Simulation summary

| compound | space group | case | experimental value | functional | remark | result |
|---|---|---|---|---|---|---|
| ordered Hf0.5Ti0.5O2 | I41md | - | HfTiO4 (orthorhombic alpha-PbO2 type, disordered, Pbcn): formation enthalpy -2034 kJ/mol (powder, 298 K, oxide-melt solution calorimetry with tabulated oxide enthalpies) | optB86b-vdW | doubtful: it includes the strain energy of another functional's geometry | heat of formation -3.5 eV atom⁻¹ |
| Ge2Re | C2/m | - | - | GGA-PBEsol | - | d_min(Re–any atom) 2.551 Å |
| Ga2AlSb3 | I-4m2 | on the lattice of Ga2AlBi3 | - | GGA-PBEsol | - | mean distance to the closest neighbouring atom 2.743 Å; average distance from the Sb site to its 4 nearest neighbors 2.745 Å |
| Ga3PO7 | R3m | +3% biaxial strain in the (0001) plane | - | HSE06@PBE | - | theoretical lowest direct bandgap 4.507 eV |